Computed values

crystal & space group & system & expt. & functional & remark & result \\
\hline
TiMn₄In & F4̄3m, No. 216 & - & - & PET-OMat-S (machine-learned potential) & - & lowest optical phonon at the zone centre (negative if imaginary) 128.3 cm⁻¹ \\
CaCdPH & P6₃mc, No. 186 & - & - & r2SCAN & - & density 4.011 g/cm³; mean distance to the nearest neighbour 2.202 Å; lattice constant a 4.244 Å; lattice constant c 9.794 Å; mean distance from the Cd site to its first shell of neighbours 1.859 Å \\
SbF3 & Ama2 & - & optical gap = 4.3 eV (UV-vis-NIR absorption edge) & HLE17 & - & calculated band gap 5.37 eV \\
Cu₃BiTe₄ & P4̄3m, No. 215 & - & - & PBEsol & - & energy of formation -0.02 eV/atom \\
NiAgBi₄ & P4/mmm, No. 123 & - & - & SevenNet-l3i5 (machine-learned potential) & - & lowest optical phonon at the zone centre (negative if imaginary) 29.29 cm⁻¹ \\
TaW₂Rh & Fm3̄m, No. 225 & - & - & PBEsol & - & energy of formation 0.17 eV/atom \\
CsTlHg₂Sb₂ & P3̄m1, No. 164 & - & - & MACE-MPA-0 (machine-learned potential) & without LO-TO splitting & top optical phonon 134 cm-1 \\
Mn5Ga & Cmmm & - & - & LDA & - & density of states within about 0.2 eV of the Fermi level 1.154 states/eV per atom; spin polarisation near the Fermi level 36.71 %; largest spin moment on one atom 2.422 μB \\
Mg2B3 & C2/m & on the lattice of Mg2C3 & - & mTASK & doubtful: a control may not isolate what it is meant to, or may not be quite as described & calculated band gap 0.00 eV \\
Au4In3Sn2Sb & P3m1 & - & - & SevenNet-l3i5 (machine-learned potential) & - & lowest optical phonon at the zone centre (negative if imaginary) 13.17 cm⁻¹ \\
Co₃Pd₄Ni & Pmm2, No. 25 & uniaxial strain ∥ [010]: +1%, transverse dimensions constant & - & EAM (force field) & - & energy relative to the unstrained cell 0.986 meV/atom; uniaxial stress, positive in tension 2.385 GPa \\
Cd3MgS2Se2 & Cmmm & +1% uniaxial strain along [010] & - & LDA & - & volume 20.2 Å³/atom \\
TaPd₂Ni & I4/mmm, No. 139 & - & - & EAM (force field) & doubtful: it relaxed to a cell whose proportions differ from the given one's by over 8%; without LO-TO splitting & top optical phonon 221 cm-1 \\
CsK₂I₃ & P3̄m1, No. 164 & - & - & TASK & - & calculated band gap 6.94 eV \\
La₂Ir₃PdSi₄ & P4̄m2, No. 115 & - & - & vdW-DF3-opt2 & - & density of states within about 0.2 eV of the Fermi level 0.618 states/eV per atom \\
ordered In₀.₄Al₀.₆As₀.₈Sb₀.₂ & I4̄m2, No. 119 & - & - & PBEsol & - & hole mass (harmonic mean over directions) 0.122 m_e \\